crystal	space group	case	measured	functional	remark	result
HfTiS4	-	sheet	-	DFT-HSE06	-	theoretical smallest valence-to-conduction band gap at the same k-point 1.338 eV
TlSe-type indium monotelluride	-	+3% shear strain between [100] and [001]	-	PET-OMAD-S (machine-learned potential)	-	strain energy per atom 1.283 meV atom⁻¹; tangential stress 0.434 GPa
Ca2BiNbO6	P4/mmm	-	-	DFT-PBE	-	ΔE_f -2.1 eV atom⁻¹
AgSbOSe	P3m1, No. 156	-	-	DFT-PBEsol	-	ΔE_f -0.2 eV atom⁻¹
LiBS2	P3m1	-1% uniaxial strain along [0001]	-	rev-vdW-DF2	-	theoretical smallest valence-to-conduction band gap at the same k-point 1.069 eV
VTaHfC2	R3m, No. 160	-	-	DFT-PBEsol	-	ρλ product along [001] 22.26 10⁻¹⁶ Ω m²
dipotassium sodium hexafluoroaluminate	Fm-3m, No. 225	-1% biaxial strain in the (111) plane	unstrained K2NaAlF6 (Fm-3m): highest zone-centre phonon 590 cm⁻¹ (infrared band)	DFT-r2SCAN	without LO-TO splitting	ω_max(Γ) 599 1/cm
1T-platinum diselenide	P-3m1, No. 164	-1% biaxial strain in the (0001) plane	-	optB88-vdW	doubtful: it relaxed to a cell whose proportions differ from the given one's by over 8%	wavenumber of the lowest-lying optical phonon at the Brillouin zone centre (negative if imaginary) 164.6 1/cm
HfTiO4	Pc	-	HfTiO4 (orthorhombic alpha-PbO2 type, disordered, Pbcn): formation enthalpy -2034 kJ/mol (powder, 298 K, oxide-melt solution calorimetry with tabulated oxide enthalpies)	rSCAN	doubtful: it includes the strain energy of another functional's geometry	ΔE_f -3.6 eV atom⁻¹
chromium thiophosphate	-	freestanding sheet	-	rSCAN	-	IP 6.1 eV
NiCu	I41/amd	+1.5% biaxial strain in the (001) plane	-	WC	doubtful: it includes the strain energy of another functional's geometry	strain energy per atom 6.274 meV atom⁻¹
Al3AgCo2	Cm, No. 8	at 1.5 GPa	-	DFT-PBE	-	theoretical band gap E_g 0.0 eV
titanium disilicide	I4/mmm, No. 139	-	TiSi2 (Fddd): plasma energy 4.2 eV (optical), plasma energy 4.2 eV (Drude fit to optical constants)	DFT-PBEsol	-	density of electronic states g(E) within roughly 0.2 eV on either side of the Fermi level 0.767 states/eV per atom; Fermi-surface average of v_F 4.340 10⁵ m/s; direction-averaged Drude plasma frequency 5.945 eV; ħω_p,ab 6.175 eV; Drude ħω_p (c-axis component) 5.457 eV; orientation-averaged ρλ product 7.335 10⁻¹⁶ Ω m²
ordered CsCl0.5Br0.5	P4/mmm, No. 123	+3.6% biaxial strain in the (001) plane	-	PBE+D3(BJ)	-	volume 40 Å³ per atom
Sr2HfRuO6	I4/m	-	-	DFT-r2SCAN	-	ρ_calc 7.111 g/cm³; average nearest-neighbor distance 2.124 Å; unit-cell parameter a 5.643 Å; c lattice constant 8.078 Å; ⟨d_NN⟩ (Hf site, 6-fold coordination) 2.048 Å
NaCl-type strontium telluride	-	-1.6% biaxial strain in the (001) plane	-	DFT-PBEsol	-	direction-averaged hole mass m_h (harmonic mean) 0.321 mₑ; strain energy per atom 5.796 meV atom⁻¹; ⟨σ_∥⟩ (tension positive) -1.700 GPa
RuGe2	Cmce, No. 64	+2% biaxial strain in the (001) plane	-	DFT-PBEsol	-	density of electronic states g(E) within roughly 0.4 eV on either side of the Fermi level 0.582 states/eV per atom; strain energy per atom 5.582 meV atom⁻¹; ⟨σ_∥⟩ (tension positive) 2.731 GPa
Al2InYN4	Pmmm, No. 47	at 2.5 GPa	-	DFT-PBEsol	-	theoretical band gap E_g 1.0 eV
TaTiC2	R3m, No. 160	+1% biaxial strain in the (0001) plane	-	DFT-PBE	-	density of electronic states g(E) within roughly 0.2 eV on either side of the Fermi level 0.357 states/eV per atom; Fermi-surface average of v_F 4.792 10⁵ m/s; strain energy per atom 2.459 meV atom⁻¹; ⟨σ_∥⟩ (tension positive) 2.975 GPa
ordered Sn0.5Si0.5O2	Cc, No. 9	-	-	SevenNet-0 (machine-learned potential)	without LO-TO splitting	ω_max(Γ) 1081 1/cm
zirconium silicate	P-3m1, No. 164	-	ZrSiO4 (I41/amd): volume 10.95 Å³/atom (diffraction)	DFT-PBE	-	volume 23 Å³ per atom
hcp La	P63/mmc	+1.6% biaxial strain in the (0001) plane, other dimensions held	-	PET-OMat-S (machine-learned potential)	-	strain energy per atom 2.696 meV atom⁻¹; ⟨σ_∥⟩ (tension positive) 0.700 GPa
ordered TiSi0.75Ge0.25	Fmmm, No. 69	-1.2% uniaxial strain along [001]	-	LAK	-	density of electronic states g(E) within roughly 0.2 eV on either side of the Fermi level 0.535 states/eV per atom
cuprite (cuprous oxide)	-	+3% uniaxial strain along [111], other dimensions held	-	DFT-PBEsol	-	strain energy per atom 3.019 meV atom⁻¹; tension-positive uniaxial stress 3.890 GPa
GaCu2ScO4	P-3m1, No. 164	+1.6% uniaxial strain along [0001], other dimensions held	-	GW (G0W0@PBE)	-	theoretical band gap E_g 2.1 eV
PbGe	F-43m, No. 216	+2.25% biaxial strain in the (110) plane	-	PET-OMat-S (machine-learned potential)	-	volume 35 Å³ per atom
ordered WSe0.25Te1.75	P3m1, No. 156	-	-	GLLB-SC	-	m_e* 0.50 mₑ
ordered Mg0.5Hg0.5Cl2	P-4m2, No. 115	-	-	SevenNet-l3i5+D3(BJ) (machine-learned potential)	doubtful: it relaxed to a cell whose proportions differ from the given one's by over 8%	ΔE_f -1.3 eV atom⁻¹
Al2InPAs2	Imm2, No. 44	+1.2% biaxial strain in the (010) plane	-	DFT-PBE	-	wavenumber of the lowest-lying optical phonon at the Brillouin zone centre (negative if imaginary) 76.32 1/cm
HfNbNO3	P21	-0.5% biaxial strain in the (001) plane	-	DFT-PBEsol	doubtful	m_e* 1.24 mₑ
Ni2PdRuGe4	Pm, No. 6	+1.5% biaxial strain in the (001) plane	-	DFT-r2SCAN	-	unit-cell parameter a 5.736 Å; b-axis lattice constant 3.312 Å; c lattice constant 6.163 Å; ρ_calc 8.730 g/cm³; average nearest-neighbor distance 2.411 Å; smallest first-neighbour distance of germanium 2.373 Å
HfSi2GeO8	Cm, No. 8	-	-	AM05	-	direction-averaged hole mass m_h (harmonic mean) 4.308 mₑ